| Compound | Symmetry | Method | Result | experiment |
|---|---|---|---|---|
| URu2Si2 | I4/mmm | optB88-vdW | spin magnetic moment of U 1.91 Bohr magnetons | ordered moment = 0.03 μB (CeCu2Si2 type, for U) |
| Y5Pb3 | P63/mcm | MS2 | cell volume per atom 28.9 Å3/atom | - |
| YbAgGe | P-62m | revPBE | spin magnetic moment of Yb 0.00 Bohr magnetons | ordered moment = 1.62 μB (for Yb, neutron diffraction) |
| Ba2HgS5 | Pnma, #62 | rVV10 | E_f -1.24 eV per atom | - |
| wurtzite InN | - | r²SCAN0 | calculated direct gap Eg^dir 1.57 eV | band gap = 0.7 eV (approximate) |
| Cd2SiO4 | Fddd | PBE0 | aggregate shear modulus 45.0 GPa; Young's modulus (isotropic average) 120 GPa; isotropic Poisson ratio ν 0.338; c11 180 GPa; c12 60.1 GPa; c13 136 GPa | - |
| β-KBiSe2 | - | r²SCANh | calculated energy band gap 1.89 eV | band gap = 1.09 eV (powder, diffuse reflectance) |
| La2Zr2O7 pyrochlore | - | rVV10 | cell volume per atom 14.7 Å3/atom | volume = 14.26 Å³/atom (diffraction) |